First-principles data

HfZrS4 (C2/m), sheet, 1 layer | revTPSS | conduction band minimum below the vacuum level 5.3 eV
cubic Cs2SnI6 (Fm-3m, cubic), (111) slab, 20.0 Å film | revPBE | conduction band minimum below the vacuum level 5.1 eV
ordered CdI1.5Cl0.5, 2D slab | r²SCAN+D3(BJ) | conduction band minimum below the vacuum level 3.9 eV
alpha-MgH2 (P42/mnm), (100) surface, 20.1 Å film | r²SCAN+D3(BJ)-ATM | conduction band minimum below the vacuum level 2.5 eV
Cd2SeTe (P3m1), (11-20) surface, 6.8 Å film | GGA-PBE | conduction band minimum below the vacuum level 4.0 eV
SnO2, substitutional phosphorus on the oxygen site (PO) in a sheet, 7.14% P | PBEsol+D3(BJ) (remark: doubtful) | conduction band minimum below the vacuum level 6.6 eV
As2SeS2, 2D slab | r²SCAN | conduction band minimum below the vacuum level 3.7 eV
rhombohedral SbVC2 (R3m, rhombohedral), 2D slab, 1 layer | DFT-LDA (remark: doubtful) | conduction band minimum below the vacuum level 5.7 eV
monoclinic ordered W0.5Mo0.5S2 (Cm, monoclinic), 2D slab, 1 layer | GGA-PBE | conduction band minimum below the vacuum level 4.1 eV
WSiC2 (R3m), (11-20) surface, 6.2 Å film | GGA-PBEsol | conduction band minimum below the vacuum level 4.7 eV
rock salt PbSe (Fm-3m, cubic), (110) slab, 8.8 Å film | revTPSS | conduction band minimum below the vacuum level 3.5 eV [lab value: PbSe (Fm-3m): electron affinity 4.2 eV]
In2AlN3, (100)-oriented film, about 10 Å thick (on the ordered crystal's own axes), with Ga for the outermost In | GGA-PBE | conduction band minimum below the vacuum level 4.5 eV
α-GeSe (Pnma, orthorhombic), 2D slab, 1 layer | rev-vdW-DF2 | conduction band minimum below the vacuum level 3.5 eV [lab value: GeSe (Pnma): electron affinity 4.27 eV (ionisation energy less the band gap)]
orthorhombic Ge2N2O (Cmc21, orthorhombic), (010) slab, 8.8 Å film | DFT-LDA | conduction band minimum below the vacuum level 5.2 eV
cuprite-type Ag2O (Pn-3m), (111) surface, 10.7 Å film | r²SCAN | conduction band minimum below the vacuum level 4.5 eV
beta-PbO (Pbcm), sheet, 1 layer | rev-vdW-DF2 | conduction band minimum below the vacuum level 2.3 eV
Sr2AgAuBi2 (P-6m2), (11-20) surface, 4.9 Å film | HSE06+D3(BJ) | conduction band minimum below the vacuum level 3.0 eV
rhombohedral CdCl2 (R-3m, rhombohedral), 2D slab, 1 layer | DFT-LDA | conduction band minimum below the vacuum level 3.7 eV
InAlO3 (P63/mmc), (10-10) surface, 5.6 Å film | PBE0@PBE | conduction band minimum below the vacuum level 3.8 eV
monoclinic ordered Hf0.5Ti0.5O2 (P2/c, monoclinic), (001) slab, 10.1 Å film | r²SCAN | conduction band minimum below the vacuum level 3.7 eV
rhombohedral ordered Sn0.5Ge0.5Se0.5Te0.5 (R3m, rhombohedral), (11-20) slab, 14.9 Å film | vdW-DF-C09 | conduction band minimum below the vacuum level 4.1 eV
α-quartz GeO2 (P3221), (0001) surface, 7.5 Å film | DFT-LDA | conduction band minimum below the vacuum level 5.6 eV
zinc blende Si0.5Ge0.5 (F-43m, cubic), (110) slab, 9.9 Å film, hydrogen-capped | GGA-PBE | conduction band minimum below the vacuum level 3.4 eV
orthorhombic AlGa2P3 (Cmc21, orthorhombic), (100) slab, 5.8 Å film | rSCAN | conduction band minimum below the vacuum level 4.6 eV
orthorhombic ordered Sn0.5Ge0.5Se (Pmc21, orthorhombic), 2D slab, 3 layers | HSE06@PBE (remark: doubtful) | conduction band minimum below the vacuum level 4.1 eV
rhombohedral ordered GaP0.5As0.25Sb0.25 (R3m, rhombohedral), (11-20) slab, 4.0 Å film | r²SCAN | conduction band minimum below the vacuum level 3.6 eV
Sr2TiSnO6 (I4/m), (100) surface, 5.7 Å film | GGA-PBE | conduction band minimum below the vacuum level 2.5 eV
PbSiN2 (P3m1), sheet, 1 layer | DFT-LDA (remark: doubtful) | conduction band minimum below the vacuum level 5.0 eV
Rh2O3(II)-type In2O3, (100) slab, 15.9 Å film | HSE06@PBE | conduction band minimum below the vacuum level 4.7 eV [lab value: In2O3 (Ia-3): electron affinity 4.5 eV]
1T-HfS2, 2D slab, 1 layer | DFT-LDA | conduction band minimum below the vacuum level 5.4 eV
trigonal ordered In0.5Al0.5P0.5Sb0.5 (P3m1, trigonal), (11-20) slab, 4.3 Å film | GGA-PBEsol | conduction band minimum below the vacuum level 3.9 eV
ordered BiSbSe1.5Te1.5, 2D slab | HSE06@PBE | conduction band minimum below the vacuum level 4.7 eV